{"formula": "Cs2PSe5", "sg": "No. 2", "xc": "hybrid DFT (HSE06)", "computed minimum direct band gap [eV]": 2.46}
{"formula": "Mn2FeReO6", "sg": "P1", "xc": "r²SCAN+U", "magnetic moment per atom [Bohr magnetons per atom]": 0.00, "expt.": "Mn2FeReO6 (P21/c): saturation moment per atom = 0.5 μB (magnetisation)"}